DFT results

When Ta5Cr5N12 in P321 is calculated with MACE-MPA-0 (machine-learned potential) (remark: without LO-TO splitting), the highest Γ-point phonon frequency is 581 cm⁻¹.

When ruthenia in Pa-3, No. 205 is calculated with GFN1-xTB (tight binding), the average volume per atom is 10 Å3/atom. In the lab, RuO2 (P42/mnm) shows a volume of 10.46 Å³/atom (diffraction).